| formula | symmetry | case | theory | remark | result | expt. |
|---|---|---|---|---|---|---|
| rutile SnO2 | P42/mnm | ε_biax = +1% in the (100) plane | PET-OMAD-S+D3(BJ) (machine-learned potential) | without LO-TO splitting | highest Γ-point phonon frequency 735 cm-1 | unstrained SnO2 (rutile, P42/mnm): highest zone-centre phonon 776 cm⁻¹ (single crystal, B2g, Raman) |
| rhombohedral TiSn3S8 | R-3m | - | DFT-PBEsol | - | theoretical direct gap Eg,dir 0.473 eV | - |
| tetragonal MnCo3Ga4 | P4/mmm | uniaxial [001] strain of +3%, laterally clamped | DFT-PBEsol | - | frequency of the lowest Γ-point optical mode (negative values denote imaginary frequencies) 84.73 cm-1 | - |
| tetragonal AgCa2GaTe4 | I-42m | - | DFT-HSE06 | - | formation enthalpy -0.9 eV atom⁻¹ | - |
| trigonal ScCu2GaO4 | P-3m1 | ε_biax = +0.75% in the (0001) plane | DFT-HSE06 | - | theoretical direct gap Eg,dir 3.539 eV | - |
| monoclinic Pb4Br4ICl3 | Cm | - | DFT (LDA) | doubtful | directional harmonic mean hole mass ⟨1/mh*⟩⁻¹ 1.737 m_e | - |
| C15 LaRh2 | Fd-3m | - | vdW-DF3-opt1 | - | mean atomic volume 18 Å³/atom | volume 18.49 Å³/atom (diffraction) |
| full-Heusler NbFe2Al | Fm-3m | ε_biax = -2% in the (110) plane | OFR2 | - | mean atomic volume 12 Å³/atom | - |
| tetragonal BaZnGaSi2 | I-4m2 | - | DFT (LDA) | - | density of states N(E) averaged over approximately EF ± 0.2 eV 0.222 states/eV per atom | - |
| orthorhombic MoPt5 | Cmmm | - | DFT-HSE06 | - | formation enthalpy -0.2 eV atom⁻¹ | - |
| orthorhombic WB | Cmcm | at the lattice parameters of CrB | LDA (VWN) | - | density of states N(E) averaged over approximately EF ± 0.2 eV 0.299 states/eV per atom; Fermi-surface average of vF 8.420 10⁵ m/s | - |
| monoclinic NiWSe4 | P2/c | - | BEEF-vdW | - | mean atomic volume 20 Å³/atom | - |